Computed values

- AlIn2Sc4N7 (Imm2), neutral aluminum-on-indium antisite (site 1 of 2), 28-atom cell: HSE06 calculated widest gap near the Fermi level 2.367 eV, calculated gap between filled and empty levels 2.367 eV
- Bi5SbS4Te5 (P3m1), P substituting for S (site 2 of 4), 8.33% P: rVV10 calculated widest gap near the Fermi level 0.341 eV, calculated gap between filled and empty levels 0.000 eV
- HgZn3Se4 (Pmn21): HSE06 calculated widest gap near the Fermi level 1.661 eV, calculated gap between filled and empty levels 1.661 eV
- SnPbS2 (R-3m): HSE06 calculated widest gap near the Fermi level 0.257 eV, calculated gap between filled and empty levels 0.257 eV [measured: SnPbS2 (Pnma): optical gap 1.05 eV]
- Ba3GeO5 (P-43m), Ca substituting for Ba, 1 in 12: HSE06 calculated widest gap near the Fermi level 3.701 eV, calculated gap between filled and empty levels 3.701 eV
- Ga2InP3 (P2), silicon atom occupying a phosphorus lattice site (next to 3 Ga and 1 In), 1 in 12: HSE06 calculated widest gap near the Fermi level 1.469 eV, calculated gap between filled and empty levels 0.000 eV
- In2Ga6Se7S, sheet: HISS+SOC calculated widest gap near the Fermi level 2.956 eV, calculated gap between filled and empty levels 2.956 eV
- chalcopyrite MgGeP2: HSE06 calculated widest gap near the Fermi level 2.116 eV, calculated gap between filled and empty levels 2.116 eV [measured: MgGeP2 (sphalerite, F-43m): band gap 2.0 eV]
- α-PbO2-type GeO2, sodium atom occupying a germanium lattice site, 1 in 16: TM calculated widest gap near the Fermi level 1.604 eV, calculated gap between filled and empty levels 0.112 eV [measured: undoped GeO2 (rutile, P42/mnm): band gap 4.68 eV (10 K, optical absorption)]
- ScMgNO (P4/mmm): HSE06 calculated widest gap near the Fermi level 2.004 eV, calculated gap between filled and empty levels 2.004 eV
- NaICl2 (R-3m), neutral I-on-Na antisite, 28-atom cell: DD-r²SCANH (remark: doubtful) calculated widest gap near the Fermi level 1.959 eV, calculated gap between filled and empty levels 1.959 eV
- InSb (P3m1): HSE06 calculated widest gap near the Fermi level 0.307 eV, calculated gap between filled and empty levels 0.307 eV [measured: InSb (sphalerite, F-43m): band gap 0.18 eV (at Γ)]
- Bi5SbSe2Te7 (P1), neutral Bi vacancy (site 2 of 5), 30-atom cell: HSE06+D3(BJ) calculated widest gap near the Fermi level 0.587 eV, calculated gap between filled and empty levels 0.000 eV
- In3ScN4 (R3m): WC calculated widest gap near the Fermi level 0.482 eV, calculated gap between filled and empty levels 0.482 eV
- Zn3Hg2S5 (Cm): GGA-PBEsol calculated widest gap near the Fermi level 0.654 eV, calculated gap between filled and empty levels 0.654 eV
- Al3In5P7Sb (Pm), arsenic atom occupying a phosphorus lattice site (site 7 of 7), 1 in 14: DSH calculated widest gap near the Fermi level 1.406 eV, calculated gap between filled and empty levels 1.406 eV